ZrSi2 in Cmcm; r2SCAN+SOC; density of states within about 0.2 eV of the Fermi level: 0.234 states/eV per atom
cubic Nb in Im-3m; PBE; volume: 18.1 Å³/atom [expt.: volume = 18.07 Å³/atom (diffraction)]
NbP in I41md; r²SCAN; elastic constant C44: 108.7 GPa; Poisson's ratio (Hill average): 0.252; longitudinal speed of sound in a polycrystal: 7.300 km/s; transverse speed of sound in a polycrystal: 4.203 km/s; elastic Debye temperature: 552.1 K [expt.: C44 = 109 GPa (tetragonal non-centrosymmetric, single crystal, 77 K, ultrasound pulse-echo)]
Al3PAs2 in P3m1; GFN1-xTB (tight binding); shear modulus (Hill average): 31.06 GPa; Young's modulus (Hill average): 80.92 GPa; elastic constant C11: 117.8 GPa; elastic constant C12: 47.94 GPa; elastic constant C13: 39.48 GPa; elastic constant C33: 125.9 GPa
hcp Fe in P63/mmc, under biaxial strain of +1.5% in the (0001) plane; PBE; volume: 10.4 Å³/atom [expt.: unstrained Fe (Im-3m): volume = 11.78 Å³/atom (diffraction)]
orthorhombic In4SbBi3 in Pmma, [100]–[001] shear strain: +4.5%; PET-OMat-S (machine-learned potential); energy relative to the unstrained cell: 3.567 meV/atom; shear stress: 0.777 GPa
monoclinic ordered CuS0.5Te0.5 in Cm, using the Mn2STe cell parameters; LDA; density of states within about 0.4 eV of the Fermi level: 0.766 states/eV per atom
tetragonal ordered PbZr0.5Ti0.5O3 in P4mm, under biaxial strain of +1.2% in the (001) plane; r2SCAN+rVV10; lowest optical phonon at the zone centre (negative if imaginary): -99.72 cm⁻¹
RuCoSi2 in P4/mmm, +1.5% biaxial strain in the (001) plane; PBEsol; volume: 11.7 Å³/atom
monoclinic LaYTaNbO8 in P2, under biaxial strain of +0.75% in the (001) plane; PBE; electron effective mass: 2.26 m_e
InB2N3 in Cmc21, -0.75% biaxial strain in the (100) plane; PET-OMAD-S (machine-learned potential); volume: 8.2 Å³/atom
anatase TiO2 in I41/amd; HSE06; calculated smallest direct gap: 3.910 eV [expt.: smallest direct gap = 3.98 eV (anatase, experiment quoted from earlier work)]
hcp Al; MACE-MPA-0 (machine-learned potential); lowest optical phonon at the zone centre (negative if imaginary): 125.5 cm⁻¹
tetragonal GeBi2Te4 in I-4m2; PBE; volume: 34.2 Å³/atom [expt.: GeBi2Te4 (R-3m): volume = 29.61 Å³/atom (diffraction)]
2H-Ag; PET-MAD-S 1.6 (machine-learned potential) (remark: without LO-TO splitting); highest zone-center phonon: 161 cm-1
In3AlB2N6 in Cm; r²SCAN; volume: 11.6 Å³/atom
Au2In3Sb in R3m, -2.25% biaxial strain in the (0001) plane; PBEsol (remark: doubtful); energy relative to the unstrained cell: 5.188 meV/atom
tetragonal KScZr2O6 in P4/mmm; PBE; calculated band gap: 1.70 eV
rhombohedral MoSeTe in R3m, [1-100]–[11-20] shear strain: +6.75%; GW (G₀W₀@PBE); calculated band gap: 0.82 eV
Bi2ZrWO8 in C2; PBEsol; calculated band gap: 2.02 eV
monoclinic ordered In0.5Ga0.25Al0.25N in Pm; r²SCAN; volume: 13.2 Å³/atom
rhombohedral Mg4MnNi3O8 in R-3m; PBE+U; lattice constant a: 6.041 Å; lattice constant c: 14.75 Å
Sr2HfZrS2O4 in I4/m; AM05; formation energy: -2.81 eV/atom
monoclinic ordered InP0.75As0.25 in Cm; GFN1-xTB (tight binding); bulk modulus: 64 GPa